## A-type gadolinium(III) oxide
DFT-PBEsol results
enthalpy of formation: -3.56 eV per atom
expt.: Gd2O3 (phase not stated): formation enthalpy -1816 kJ/mol (from heat of combustion of Gd metal, per Gd atom)

## orthorhombic Nb3TaO8 (C222, #21)
DFT (LDA) results
remark: doubtful: it includes the strain energy of another functional's geometry
enthalpy of formation: -2.96 eV per atom

## tetragonal Ta2WCrN2 (P4mm, #99)
DFT-PBE results
enthalpy of formation: -0.75 eV per atom

## InCuS (Cmme)
SevenNet-l3i5 (machine-learned potential) results
remark: doubtful: it relaxed to a cell whose proportions differ from the given one's by over 8%
enthalpy of formation: -0.08 eV per atom

## monoclinic Zn3HgSSe2Te (Pm, #6)
optB86b-vdW results
enthalpy of formation: -0.47 eV per atom

## Hf3S5Te, 2D sheet
MACE-MPA-0 (machine-learned potential) results
enthalpy of formation: -1.47 eV per atom

## tetragonal Pb3ZrSn2O9 (P4/mmm, #123)
MACE-MPA-0 (machine-learned potential) results
enthalpy of formation: -1.85 eV per atom

## orthorhombic MnFe2Co (Pmmm, #47)
SCAN results
remark: doubtful: it includes the strain energy of another functional's geometry
enthalpy of formation: 0.00 eV per atom

## rhombohedral Ge3Ga2S6 (R3m, #160)
DFT (LDA) results
enthalpy of formation: -0.56 eV per atom

## tetragonal NaZn2Al2 (I4/mmm, #139)
PET-OMat-S (machine-learned potential) results
enthalpy of formation: 0.06 eV per atom

## tetragonal Mn3IrN (P-4m2, #115)
DFT-r2SCAN results
remark: doubtful: it includes the strain energy of another functional's geometry
enthalpy of formation: -0.51 eV per atom

## orthorhombic tantalum(V) oxide (Ta2O5) (Pbam, #55)
DFT-PBE results
remark: doubtful: it includes the strain energy of another functional's geometry
enthalpy of formation: -2.88 eV per atom
expt.: Ta2O5 (phase not stated): formation enthalpy -488.8 kcal/mol, or -3.028 eV/atom (298 K, combustion calorimetry)

## Ge2V2Te5 (P-3m1), P-3m1 order with 43% unlike pairs
vdW-DF-C09 results
remark: doubtful: it includes the strain energy of another functional's geometry
enthalpy of formation: -0.09 eV per atom

## rhombohedral Ba2STe (R-3m, #166)
DFT-PBEsol results
enthalpy of formation: -1.94 eV per atom

## orthorhombic VPd3 (Fmmm, #69)
MACE-MPA-0 (machine-learned potential) results
enthalpy of formation: -0.25 eV per atom

## rhombohedral WTiC (R3m, #160)
PET-MAD-S 1.6 (machine-learned potential) results
enthalpy of formation: -0.51 eV per atom

## tetragonal RbNaPb2Cl6 (P4/mmm, #123)
SevenNet-l3i5 (machine-learned potential) results
enthalpy of formation: -1.38 eV per atom

## triclinic TaNb3P4 (P1, #1), P1 order with 38% unlike pairs
MACE-MPA-0 (machine-learned potential) results
enthalpy of formation: -0.95 eV per atom

## tetragonal SnSi4Ge5 (I-4m2, #119)
DFT-PBE results
enthalpy of formation: 0.07 eV per atom

## CuZnS2 (C2/m)
PET-OMAD-S (machine-learned potential) results
enthalpy of formation: -0.33 eV per atom

## rhombohedral SnGeTe2 (R-3m, #166)
DFT-PBEsol results
enthalpy of formation: -0.18 eV per atom

## cubic SrPbTiSnS6 (F-43m, #216)
vdW-DF-cx results
remark: doubtful: it includes the strain energy of another functional's geometry
enthalpy of formation: -1.00 eV per atom

## orthorhombic nickel monoaluminide (NiAl) (Pmmn, #59)
PET-OMat-S (machine-learned potential) results
enthalpy of formation: -0.45 eV per atom
expt.: NiAl (Pm-3m): formation enthalpy -132.6 kJ/mol (solution calorimetry)

## Ni3ZnN (Pm-3m)
BLYP results
enthalpy of formation: -0.21 eV per atom

## SrPd2Ga2 (I4/mmm)
MS2 results
enthalpy of formation: -0.70 eV per atom

## tetragonal RuNiCuAl (P4mm, #99)
RPBE results
enthalpy of formation: -0.20 eV per atom

## tetragonal ScPb2SbO6 (P4/mmm, #123)
SCAN results
remark: doubtful: it includes the strain energy of another functional's geometry
enthalpy of formation: -2.05 eV per atom

## monoclinic Nb2W3S5Se5 (Cm, #8)
PET-OMAD-S (machine-learned potential) results
remark: doubtful: it includes the strain energy of another functional's geometry
enthalpy of formation: -0.85 eV per atom

## trigonal TiTaNbN3 (P3m1, #156)
DFT-r2SCAN results
remark: doubtful: it includes the strain energy of another functional's geometry
enthalpy of formation: -1.39 eV per atom

## monoclinic CrFe2As6 (P2/m, #10)
DFT-PBE results
enthalpy of formation: -0.20 eV per atom

## tetragonal Cd5S4Se (I-4m2, #119)
DFT (LDA) results
enthalpy of formation: -0.67 eV per atom

## monoclinic YSc4InN6 (Cm, #8)
PET-OMat-S (machine-learned potential) results
enthalpy of formation: -1.53 eV per atom